crystal & space group & system & method & remark & result & lab value \\
\hline
AgZn$_4$ & C2/m, monoclinic & neutral missing Ag atom, supercell size: 30 atoms, chemical potential limit: Zn-rich & r2SCAN & - & E$_{form}$ 0.45 eV & - \\
delafossite ScCuO$_2$ & R$\bar{3}$m, rhombohedral & Pb at the Sc position, 1-in-13 replacement & r2SCAN & - & calculated widest band gap in the vicinity of the Fermi level 2.260 eV; calculated energy gap between occupied and unoccupied states 0.245 eV & undoped ScCuO2 (3-layer polytype, R-3m): optical gap = 3.88 eV (powder, UV-vis absorption spectra) \\
CsTe2O6 & Fd-3m & neutral O vacancy, 36-atom cell, from the pure elements & mBEEF & doubtful: it includes the strain energy of another functional's geometry & E$_{form}$ 1.44 eV & - \\
MgAs$_2$O$_6$ & P$\bar{3}$1m, trigonal & neutral interstitial As, supercell size: 27 atoms, reference: pure elements & PBEsol & - & E$_{form}$ 5.44 eV & - \\
NbWAlC & P-3m1 & neutral C vacancy (next to 6 W), 32-atom cell, from the pure elements & r2SCAN & - & E$_{form}$ -0.38 eV & - \\
MoIr$_2$Rh & Cmcm, orthorhombic & Mn at the Rh position, 1-in-8 replacement & MACE-MPA-0 (machine-learned potential) & - & energy of substitution 0.15 eV & - \\
Ga3Al2As5 & I-4m2 & - & HSE06 & - & calculated widest band gap in the vicinity of the Fermi level 1.842 eV; calculated energy gap between occupied and unoccupied states 1.842 eV & Al0.40Ga0.60As (alloy, F-43m): band gap = 1.92 eV (film, 296 K, band-edge photoluminescence peak energy, composition by AES) \\
(001)-oriented Hf$_4$TiC$_2$N$_3$ surface & Immm, orthorhombic & 7.9 Å thin film & SevenNet-l3i5 (machine-learned potential) & - & surface energy per unit area 3.21 J m⁻² & - \\
Mn$_2$IrGa & P4/mmm, tetragonal & - & BEEF-vdW & not the ground state; doubtful: the average over energy may be far from the value at the Fermi level itself, and can even change the other way & DOS near E$_F$ (about ±0.4 eV) 0.843 states/eV per atom; electron spin polarization in an energy window around E$_F$ 2.30 % & - \\
Cd4MgZn3O8 & P1 & - & mBJ & - & calculated band gap E$_g$ 1.92 eV & - \\
MnGaGe & P4/nmm, tetragonal & Co at the Mn position, 1-in-8 replacement & PBEsol & doubtful & energy of substitution -0.24 eV & - \\
KNa$_2$SbCl$_6$ & R3, rhombohedral & neutral missing Cl atom (4-fold site), 30-atom simulation cell & HSE06 & - & calculated energy gap between occupied and unoccupied states 1.859 eV; total spin moment per cell 1 μ_B; max. atomic spin moment m$_s$ 0.392 μ_B & - \\
LaYN2 & P4/mmm & - & PET-OMat-S (machine-learned potential) & - & average volume per atom 16.8 A^3/atom & - \\
Cu$_2$CdGeSe$_4$ (copper cadmium germanium selenide) & Pmn2$_1$, orthorhombic & (010) surface plane, 13.7 Å thin film & SOGGA & doubtful: it includes the strain energy of another functional's geometry & surface energy per unit area 0.50 J m⁻² & - \\
(11$\bar{2}$0)-oriented KVSe$_2$ surface & P6$_3$/mmc, hexagonal & 5.2 Å thin film & r2SCAN & - & nearest-neighbor distance averaged over all atoms 2.599 Å; slab thickness between the outermost nuclei 4.633 Å; shortest nearest-neighbor distance 2.322 Å & - \\
SrMg$_2$Ag$_4$ & - & (100) thin film, around 11 Å in thickness, indices relative to the ordered structure's axes & PBEsol & - & unit-cell parameter a 5.626 Å; unit-cell parameter b 7.166 Å; nearest-neighbor distance averaged over all atoms 2.811 Å; out-of-plane distance between the outermost atoms 9.713 Å & - \\